First-principles data

Task: estimate the HSE result for δ-Pd2Al3.
Answer: N(E) within ~0.4 eV of E_F 0.201 states/eV per atom

Task: estimate the LDA result for Cl(S) (site 2 of 4) in Ag2ZnSiS4 (Pc) (substitution level 1/16) (remark: doubtful: it includes the strain energy of another functional's geometry).
Answer: ΔE_sub 1.6 eV

Task: estimate the GGA-PBEsol result for the (1 1 0) facet of Hf2MoIn (P4/mmm) (7.2 Å thick).
Answer: calculated band gap 0.0 eV

Experimentally, Cd0.5Zn0.5S0.5Se0.5 (wurtzite, P63mc) has a band gap of 2.45 eV (film, 300 K, optical transmission).
Q: What does evGW0@PBEsol give for Te(S) in CdZnSSe (P-4m2) (substitution level 1/8)?
A: The calculated largest eigenvalue gap in the neighborhood of the Fermi level is 1.637 eV and the calculated E_LUMO − E_HOMO is 1.637 eV.

Q: What does HSE give for Fe2HfSi2 (Pbcm)?
A: The N(E) within ~0.4 eV of E_F is 0.334 states/eV per atom, the spin polarisation near the Fermi level is 11.42 % and the max. atomic spin moment m_s is 2.351 μ_B.

Q: What does HSE12 give for a sheet of CdI2-type CaI2 (P-3m1) (2 layers)?
A: The EA is 2.3 eV.

Task: estimate the r²SCAN result for the (1 1 0) facet of Y2PdGa (Fm-3m) (9.9 Å thick).
Answer: work function φ 3.4 eV

Task: estimate the HSE result for the (100) surface of Ag2ZnSiO4 (I-4) (4.9 Å film).
Answer: EA 3.2 eV

Q: What does GGA-PBEsol give for a (010) surface slab of La2C2O (~9 Å thick, indexed on the ordered crystal's axes)?
A: The N(E) within ~0.2 eV of E_F is 0.276 states/eV per atom.

Task: estimate the Stillinger-Weber (force field) result for Cd2Hg4Zn6Te9Se3 (Fmm2).
Answer: G_Hill 20.08 GPa, E_Hill 53.34 GPa, maximum zone-centre phonon frequency ω_max of the modelled cell 298.1 cm^-1, E_mix (ref. CdHg2Zn3Se6 and CdHg2Zn3Te6, both Pmm2) 7.780 meV per atom, Voigt-Reuss-Hill Poisson ratio ν_VRH 0.328 and polycrystalline longitudinal sound velocity 3.448 km/s

Task: estimate the r²SCAN result for As(N) (next to 5 In and 1 Sc) in ordered Sc0.5In0.5N (Pmma) (substitution level 1/16).
Answer: ΔE_sub 3.3 eV

Q: What does GGA-PBEsol give for the (1 0 0) facet of tetragonal Heusler FeRh2Sn (8.2 Å thick)?
A: The work function φ is 4.7 eV.

Task: estimate the r2SCAN+SOC result for K3Pt2O4 (Cmcm).
Answer: N(E) within ~0.4 eV of E_F 0.390 states/eV per atom

Task: estimate the r²SCAN result for MnCu2Ga (P4/mmm).
Answer: a-axis lattice constant 3.689 Å and lattice constant c 3.767 Å

Q: What does r²SCAN give for the (0 0 1) facet of Sc5S2 (C2/c) (12.4 Å thick)?
A: The average distance from each atom to its closest neighbor is 2.585 Å, the geometric slab thickness excluding atomic radii is 11.25 Å and the min. internuclear distance is 2.534 Å.

Q: What does r2SCAN+SOC give for Nb(V) in TiVMo6 (P4/mmm) (substitution level 1/4)?
A: The N(E) within ~0.4 eV of E_F is 0.623 states/eV per atom.